Lu3Ru3GeAs2 (P-62m)
functional: r2SCAN
formation energy: -1.02 eV/atom

NaBaSi2O6 (Fm-3m)
functional: a learned potential, at 300 K with vibrations, on a structure that the potential relaxed and DFT didn't
volume at 300 K with vibrations by a learned potential: 9.94 Å³ per atom

Zr2CSe MAX phase
functional: PBEsol
volume: 16.0 Å³/atom

BaGa3Sn (I4mm)
functional: r²SCAN, from the optical spectrum
plasma energy of the free electrons: 4.80 eV

TlYGe2O7 (C2)
functional: HSE06
volume: 13.9 Å³/atom

InAl2N3 (Cmc2_1)
functional: HSE06
magnetic moment: 0.00 μB/atom

Nd3B2N4 (Immm)
functional: PBEsol
mean linear thermal expansion at 300 K in the full quasi-harmonic approximation by PBEsol: 8.1 10⁻⁶/K
absolute value of the mean linear thermal expansion at 300 K by PBEsol: 7.8 10⁻⁶/K

PdAsP (C2)
functional: r²SCAN+rVV10
volume: 18.1 Å³/atom

ordered Ge0.5Si0.5As (P6_3/mmc)
functional: r²SCAN+rVV10
volume: 23.3 Å³/atom

SrZn (P6_3/mmc)
functional: r2SCAN
width of the hyperbolic range of photon energy: 0.00 eV
chroma C*: 4
lightness L*: 77
redness a*: -1
yellowness b*: -4
least plasma energy over polarisations: 1.71 eV

CaSiB (P6_3/mmc)
functional: r2SCAN
formation energy: -0.43 eV/atom

RbAsS2 (C2/c)
functional: r²SCAN+rVV10
magnetic moment: 0.00 μB/atom

half-Heusler MgCuBi
functional: PBEsol
phonon-limited resistivity at 300 K along the best direction, with spin-orbit coupling: 17.46 μΩ cm
ratio of the highest to the lowest resistivity by direction, with spin-orbit coupling: 1
phonon-limited resistivity at 77 K by Ziman's formula, with spin-orbit coupling: 3.43 μΩ cm
rise of the phonon-limited resistivity with temperature at 300 K, with spin-orbit coupling: 0.35 % per K
Drude lifetime of the electrons at 300 K, with spin-orbit coupling: 24.8 fs
plasma energy in PBEsol, with spin-orbit coupling: 3.36 eV

half-Heusler MgPdSb (F-43m)
functional: PBE
density: 6.54 g/cm³
energy above competing phases: -111 meV/atom
cohesive energy: 3.25 eV/atom
states at Fermi level: 0.43 per eV per atom

HfZrPdH2 (I4mm)
functional: r2SCAN
volume: 12.7 Å³/atom

BeCo2O4 (Fd-3m)
functional: PBEsol, harmonic
lowest optical phonon at Γ (negative if imaginary) by PBEsol: 254 cm⁻¹
highest phonon at Γ without the LO shift by PBEsol: 689 cm⁻¹
lowest phonon among the waves that double the cell (negative if imaginary) by PBEsol: 153 cm⁻¹
most imaginary phonon (negative, or 0 if there is none) by PBEsol: 0 cm⁻¹
top of the phonon spectrum by PBEsol: 727 cm⁻¹
mean phonon frequency by PBEsol: 483 cm⁻¹

BaSnGe3O9 (P-6c2)
functional: r2SCAN
formation energy: -2.09 eV/atom

Pb3O2(OH)2 (P-42_1c)
functional: r²SCAN+rVV10
change of the mean refractive index with pressure: 73.28 10⁻³ per GPa
largest stress-optic coefficient: 32.65 per TPa
largest acousto-optic figure of merit for longitudinal sound: 217.3 10⁻¹⁵ s³/kg
largest Brillouin figure n⁷p²/ρv: 1097.4 10⁻⁹ m² s/kg

LiNi2MnO4 (I4/mmm)
functional: r²SCAN+U
volume: 9.1 Å³/atom

LiBi2SbO6 (R3)
functional: HSE06
formation energy: -1.38 eV/atom

TiH2Se3 (P2_1), element: Se
functional: r2SCAN
mean screening shift of Se 3d5/2: 0.72 eV

Ir3Zn2Ge (P4/nmm)
functional: r2SCAN
formation energy: -0.26 eV/atom

LuSI (R-3m), temperature: 300, carriers: holes, doping: 19
functional: AMSET in r²SCAN with spin-orbit coupling
Seebeck coefficient with 10¹⁹ holes per cm³ at 300 K by AMSET: 261 μV/K

irarsite (IrAsS) (P2_13)
functional: at 0 K, r²SCAN+rVV10
largest clamped Pockels coefficient r: 0.11 pm/V
largest clamped n³r: 5.6 pm/V
clamped n³r over the permittivity along the field in the best direction: 0.33 pm/V

magnesium molybdate (P-42_1m)
functional: BEEF-vdW
volume: 11.4 Å³/atom
lab value: MgMoO4 (C2/m): volume 13.23 Å³/atom (293 K, diffraction)

Ga2GeI2 (I-4m2), temperature: 300, bands: hse06, carriers: holes, doping: 19
functional: derived from HSE06 and from r²SCAN's bands fitted to HSE06's (with spin-orbit coupling)
computed band gap with spin-orbit coupling: 1.50 eV

LiRhSeS (P3m1)
functional: r²SCANh
computed least direct gap: 1.82 eV
density: 5.45 g/cm³

TaO(AsO4) (P4/n)
functional: r2SCAN
volume: 12.4 Å³/atom

BaPb3SnS5 (R3m)
functional: r²SCAN+rVV10
volume: 27.1 Å³/atom

Hf2TaNiH4 (P4/mmm)
functional: r2SCAN
formation energy: -0.32 eV/atom

potassium tetrathioantimonate (I-43m)
functional: r2SCAN
computed Kane energy of the transition across the least direct gap: 0.00 eV

Rb3OBr (Pm-3m)
functional: r²SCAN+rVV10
volume: 31.9 Å³/atom